Simulation summary

DFT (LDA) run on ZrTiSn2S8 (P2/m) finished: energy of formation = -1.12 eV per atom
DFT-PBE run on PbMgSSe (R3m), at 6 GPa finished: volume = 25.0 Å³ per atom
DFT-PBEsol run on CdSiO3 (R32) finished: lowest optical phonon at the zone centre (negative if imaginary) = 25.58 cm⁻¹, mean electronic relative permittivity = 4.312, long-wavelength refractive index (mean over directions) = 2.077, birefringence (extraordinary less ordinary index) = -0.116 [measured: CdSiO3 (orthorhombic): refractive index 1.739 (at 589 nm, single value)]
DFT-PBEsol run on polar orthorhombic HfO2 (Pca2_1), at 9 GPa finished: enthalpy relative to the fluorite structure = -24.89 meV/atom
DFT (r2SCAN) run on face-centered cubic Ag finished: volume = 17.4 Å³ per atom [measured: volume 17.06 Å³/atom (diffraction)]
DFT (r2SCAN) run on ordered Na0.8Li0.2F (I4/mmm), -1% biaxial strain parallel to (001) finished: energy relative to the unstrained cell = 0.993 meV/atom, mean in-plane stress, positive in tension = -1.428 GPa
DFT (r2SCAN) run on ordered Hf0.5Ti0.5O2 (Pmmm), +1.5% strain applied along the [010] axis finished: hole mass (harmonic mean over directions) = 2.305 m_e, energy relative to the unstrained cell = 3.153 meV/atom, uniaxial stress, positive in tension = 6.120 GPa
DFT-PBEsol run on FeCo2Ni (Cmmm) (remark: doubtful: it includes the strain energy of another functional's geometry) finished: energy of formation = 0.03 eV per atom
PW91 run on CuAu-type NaBi finished: elastic constant C33 = 47.69 GPa, elastic constant C44 = 10.81 GPa, Poisson's ratio (Hill average) = 0.281, longitudinal speed of sound in a polycrystal = 2.749 km/s, transverse speed of sound in a polycrystal = 1.518 km/s, elastic Debye temperature = 163.6 K [measured: Debye temperature 140 K (tetragonal, calorimetric, low-temperature heat capacity)]
SevenNet-l3i5 (machine-learned potential) run on ordered Hf0.25Ti0.75Si (Pmmm), +3% biaxial strain parallel to (010) finished: energy relative to the unstrained cell = 8.088 meV/atom, mean in-plane stress, positive in tension = 2.085 GPa
PBE+D3(BJ) run on Sn4SSe6Te (Pm) finished: mean distance from the Sn site to its 6 nearest neighbours = 2.745 Å
HSE06@PBE run on HfPtSSe3, sheet finished: calculated smallest direct gap = 1.464 eV
rev-vdW-DF2 run on MoSSe (P-6m2), sheared by +4.5% between the [1-100] and [0001] axes finished: energy relative to the unstrained cell = 1.938 meV/atom, shear stress = 0.650 GPa
DFT-PBEsol run on TaPO5 (C2/c), with the lattice vectors of VPO5 finished: mean electron mass = 0.87 electron masses
WC run on CaMn2Pb2 (I4/mmm), spins ferromagnetic (remark: doubtful: it includes the strain energy of another functional's geometry) finished: energy of formation = 0.21 eV per atom
DFT-PBE run on Ge2SiN4 (R3m), +0.75% biaxial strain in the (0001) plane finished: mean electron mass = 0.39 electron masses